At the a Pourbaix diagram (r2SCAN, with tabulated energies of ions and oxides) level, RuLaSi2 (No. 11) (pH: 0) shows an aqueous decomposition free energy ΔG_pbx at 0 V and pH 0 of 3.02 eV/atom, a dissolved plus gaseous atom fraction on an O- and H-free basis (pH = 0, E = 0 V) of 75 % and a Pilling–Bedworth ratio for the O-containing solids formed at pH 0 and 0 V of 0.0.